Simulation summary

AlB2N3 (I-4m2, No. 119), at 12 GPa
functional: GGA-PBEsol
volume: 7 Å³/atom

AuBa2Pt (Amm2, No. 38), at 6 GPa
functional: GGA-PBEsol
volume: 27 Å³/atom

MgN4Th2Zn (Pmm2, No. 25)
functional: GGA-PBEsol
volume: 15 Å³/atom

HfTa4Zr (F-43m, No. 216)
functional: PET-OMat-S (machine-learned potential)
volume: 20 Å³/atom

HfV2O4 (I41/amd)
functional: PET-OMat-S (machine-learned potential)
volume: 11 Å³/atom

Cu2MgTa (Pmmm, No. 47)
functional: DFT-LDA
volume: 14 Å³/atom

Ga4AsBi3 (I-42m)
functional: vdW-DF3-opt2
volume: 30 Å³/atom

AuClCs2 (R3m, No. 160)
functional: GGA-PBEsol
volume: 42 Å³/atom

As3Cu2PY2Zn2 (Cm, No. 8), -2% biaxial strain in the (001) plane
functional: PET-OMAD-S (machine-learned potential)
volume: 18 Å³/atom

Cd5HgS6 (P1)
functional: HSE06+D3(BJ)
volume: 21 Å³/atom

C16 Zr2Ni (I4/mcm)
functional: HISS+SOC
volume: 18 Å³/atom
observed: volume 18.32 Å³/atom (diffraction)

Sr4TeSe3 (R-3m)
functional: r²SCAN
volume: 32 Å³/atom

Ba2O6RuSc (Fm-3m, No. 225)
functional: HSE
remark: not the ground state
volume: 13 Å³/atom

Cd2In2S8Zn3 (F222, No. 22)
functional: PET-OMAD-S (machine-learned potential)
volume: 23 Å³/atom

CsSnFBr2 (P21/m), at 3 GPa
functional: BEEF-vdW
volume: 30 Å³/atom

In3RhSc3Si2 (P-62m, No. 189)
functional: GGA-PBEsol
volume: 19 Å³/atom